Calculated properties

PBEsol predicts that a neutral P vacancy (next to 3 Al and 1 In) in InAl5P6 [C222] (24-atom cell) (remark: doubtful: the moment doesn't fit the electron count, so bands are partly filled on this k-mesh) has a computed largest spacing between adjacent energy levels near the Fermi level of 0.740 eV and a computed occupied-unoccupied gap of 0.000 eV. HSE06 predicts that Fe(W) in sanmartinite (ZnWO4) (1 in 4) has a computed largest spacing between adjacent energy levels near the Fermi level of 1.664 eV, a computed occupied-unoccupied gap of 0.459 eV, a net spin magnetization integrated over the cell of 2 Bohr magnetons and a largest on-site spin moment of 2.492 Bohr magnetons. HSE06 predicts that H(O) (3-fold site) in PdTeO3 [No. 11] (1 in 18) has a computed largest spacing between adjacent energy levels near the Fermi level of 1.504 eV, a computed occupied-unoccupied gap of 1.504 eV, a net spin magnetization integrated over the cell of 1 Bohr magnetons and a largest on-site spin moment of 0.441 Bohr magnetons. DD-r2SCANH gives AgBiSnS4 [No. 74] a computed largest spacing between adjacent energy levels near the Fermi level of 0.961 eV and a computed occupied-unoccupied gap of 0.961 eV. SCAN+rVV10 predicts that Be4CdZn3Te8 [No. 156] has a computed largest spacing between adjacent energy levels near the Fermi level of 1.555 eV and a computed occupied-unoccupied gap of 1.555 eV. DD-r2SCANH gives Ag3PS4 [No. 31] a computed largest spacing between adjacent energy levels near the Fermi level of 2.553 eV and a computed occupied-unoccupied gap of 2.553 eV. As measured, it has a band gap of 2.43 eV (powder, diffuse reflectance). GW (G0W0 from r2SCAN) gives YSeO3F [P21/c] a computed largest spacing between adjacent energy levels near the Fermi level of 6.818 eV and a computed occupied-unoccupied gap of 6.818 eV. PBEsol+D3(BJ) gives neutral As(i) in InAl5As6 [No. 5] (48-atom cell) (remark: doubtful: the moment doesn't fit the electron count, so bands are partly filled on this k-mesh) a computed largest spacing between adjacent energy levels near the Fermi level of 0.632 eV and a computed occupied-unoccupied gap of 0.000 eV. HSE06 gives neutral V(As) (site 6 of 7) in Ga3Al5As7Sb [No. 8] (32-atom cell) (remark: doubtful) a computed largest spacing between adjacent energy levels near the Fermi level of 0.220 eV. LDA gives a neutral Sb interstitial in RbSbTe2 [R3m] (28-atom cell) a computed largest spacing between adjacent energy levels near the Fermi level of 0.218 eV and a computed occupied-unoccupied gap of 0.000 eV. HSE06 gives neutral Sb(Sr) in SrSbO2Cl [No. 63] (30-atom cell) a computed largest spacing between adjacent energy levels near the Fermi level of 2.336 eV, a computed occupied-unoccupied gap of 1.383 eV, a net spin magnetization integrated over the cell of 1 Bohr magnetons and a largest on-site spin moment of 0.476 Bohr magnetons. HSE12s predicts that Ba2LaNbO6 [C2/m] has a computed largest spacing between adjacent energy levels near the Fermi level of 4.803 eV and a computed occupied-unoccupied gap of 4.803 eV. HSE06 predicts that P substituting for Te (site 1 of 5) in Cd6STe5 [P3m1] (1 in 15) (remark: doubtful) has a computed largest spacing between adjacent energy levels near the Fermi level of 1.080 eV. r2SCAN+SOC gives GaAl2P2Sb [No. 44] a computed largest spacing between adjacent energy levels near the Fermi level of 0.964 eV and a computed occupied-unoccupied gap of 0.964 eV. HSE06 predicts that Br(I) in a sheet of ZrS2I2 (1 in 12) has a computed largest spacing between adjacent energy levels near the Fermi level of 2.401 eV and a computed occupied-unoccupied gap of 2.401 eV. DD-r2SCANH predicts that Mg3WN4 [No. 31] has a computed largest spacing between adjacent energy levels near the Fermi level of 5.696 eV and a computed occupied-unoccupied gap of 5.696 eV. GW (G0W0 from HSE06) predicts that N substituting for O in SrRuOsO6 [P312] (16.7% N) (remark: doubtful) has a computed largest spacing between adjacent energy levels near the Fermi level of 1.280 eV and a computed occupied-unoccupied gap of 1.280 eV. TPSSh predicts that Zn2SiO4-II has a computed largest spacing between adjacent energy levels near the Fermi level of 3.964 eV and a computed occupied-unoccupied gap of 3.964 eV. In experiments on Zn2SiO4 (willemite, R-3), the band gap is 5.4 eV. HSE06 predicts that RbGeF2Cl [No. 11] has a computed largest spacing between adjacent energy levels near the Fermi level of 4.700 eV and a computed occupied-unoccupied gap of 4.700 eV. HSE06 gives Ti(Al) (site 1 of 2) in InYAl2N4 [No. 156] (under +3% of biaxial strain in the (0001) plane (on the ordered crystal's own axes), 1 in 8) a computed largest spacing between adjacent energy levels near the Fermi level of 2.181 eV and a computed occupied-unoccupied gap of 0.000 eV. DD-r2SCANH gives Sb(S) (site 2 of 4) in Hf3SnS4Se4 [No. 156] (1 in 12) (remark: doubtful) a computed largest spacing between adjacent energy levels near the Fermi level of 0.350 eV, a net spin magnetization integrated over the cell of 0.500 Bohr magnetons and a largest on-site spin moment of 0.180 Bohr magnetons. LDA predicts that Sc3NO3 [No. 11] has a computed largest spacing between adjacent energy levels near the Fermi level of 1.044 eV and a computed occupied-unoccupied gap of 1.044 eV. HSE06 predicts that FrLiZnPo2 [No. 119] has a computed largest spacing between adjacent energy levels near the Fermi level of 1.262 eV and a computed occupied-unoccupied gap of 1.262 eV. HSE06 predicts that In(Cd) (site 2 of 2) in Cd2HgAsI3 [No. 6] (1 in 8) has a computed largest spacing between adjacent energy levels near the Fermi level of 1.279 eV and a computed occupied-unoccupied gap of 0.000 eV.